Computed values

Task: estimate the PBE+rVV10L result for a freestanding sheet of ordered TiCl₁.₅Br₁.₅ (remark: doubtful: so small a gap may close between the k-points).
Answer: calculated electronic band gap 0.1 eV

Task: estimate the DFT (PBE) result for tetragonal ordered Hf₀.₇₅Zr₀.₂₅O₂ (I4̄2m).
Answer: mass per unit volume 9.197 g/cm³, mean nearest-neighbor separation 2.075 Å, lattice parameter a 5.101 Å and cell length c 20.95 Å

Task: estimate the PET-OMat-S (machine-learned potential) result for tetragonal Fe1 Mn2 Ni1 (P4/mmm) (remark: not the ground state).
Answer: min. optical phonon freq. at Γ (imag. as negative) 162.4 cm⁻¹

Q: What does r2SCAN meta-GGA give for rhombohedral Bi1 Cs1 F4 (R3̄m) (+1.5% shear deformation between [0001] and [11̄00])?
A: The mean nearest-neighbor separation is 2.427 Å, the shortest Cs–X distance (X in the first shell) is 2.928 Å and the longest Cs bond length in the first coordination shell is 2.956 Å.

Q: What does HSEsol give for tetragonal Ba1 Mn1 Sb2 (I4/mmm) (pressure: 4 GPa)?
A: The maximum atom-resolved spin moment is 4.168 μB.
Experimentally, Ba1 Mn1 Sb2 (I4/mmm) has an ordered moment of 3.95 μB (for Mn, at 4 K, by neutron diffraction, on a single crystal).

Task: estimate the PET-MAD-S 1.6 (machine-learned potential) result for hexagonal C1 Sn1 (P6₃mc).
Answer: C44 72.69 GPa

Q: What does SevenNet-l3i5 (machine-learned potential) give for tetragonal ordered AlSb₀.₅As₀.₅ (P4̄m2)?
A: The polycrystalline shear modulus in the Voigt-Reuss-Hill approximation is 22.74 GPa, the E_Hill is 60.38 GPa, the C11 is 88.66 GPa, the C12 is 35.65 GPa, the C13 is 47.67 GPa and the C33 is 87.25 GPa.

Q: What does DFT (PBE) give for rhombohedral Cs1 F4 Y1 (R3̄m) (remark: doubtful)?
A: The orientationally averaged effective hole mass (harmonic average) is 4.145 m₀.